Ti2TaVS8 (space group Cmm2), +1.5% biaxial strain in the (100) plane
functional: r2SCAN
D(E) averaged from about 0.4 eV below to about 0.4 eV above E_F: 0.369 states/eV per atom
degree of spin polarisation around E_F: 69.90 %
highest spin magnetic moment among all atomic sites: 1.479 μB

AgV2O4 (space group I41/amd), non-spin-polarized
functional: PBE
remark: doubtful
D(E) averaged from about 0.4 eV below to about 0.4 eV above E_F: 1.024 states/eV per atom

TiPt4Te6Se4 (space group P3m1), +2.4% biaxial strain in the (0001) plane
functional: PBEsol
remark: doubtful
D(E) averaged from about 0.4 eV below to about 0.4 eV above E_F: 0.394 states/eV per atom

MnAuSb (space group I-4m2)
functional: PBEsol
D(E) averaged from about 0.4 eV below to about 0.4 eV above E_F: 0.288 states/eV per atom
highest spin magnetic moment among all atomic sites: 4.087 μB
Hill shear modulus: 21.19 GPa
Young's modulus (Voigt–Reuss–Hill average): 59.27 GPa
VRH Poisson's ratio: 0.399
v_L (polycrystal): 3.612 km/s
lab value: MnAuSb (F-43m): ordered moment 4.2 μB (for Mn)

SnNiSe (space group P213)
functional: vdW-DF-cx
D(E) averaged from about 0.4 eV below to about 0.4 eV above E_F: 0.360 states/eV per atom

cobalt diantimonide (CoSb2) (space group Pa-3)
functional: PBE
D(E) averaged from about 0.4 eV below to about 0.4 eV above E_F: 0.898 states/eV per atom
ΔE (vs. Pnnm phase): 141.8 meV/atom

Mo3TaS4Se4 (space group P3m1), (0001) in-plane biaxial strain of -1%
functional: LDA
D(E) averaged from about 0.4 eV below to about 0.4 eV above E_F: 0.221 states/eV per atom

W3ReS4Se4 (space group P3m1), at 4 GPa
functional: GFN1-xTB (tight binding)
D(E) averaged from about 0.4 eV below to about 0.4 eV above E_F: 0.264 states/eV per atom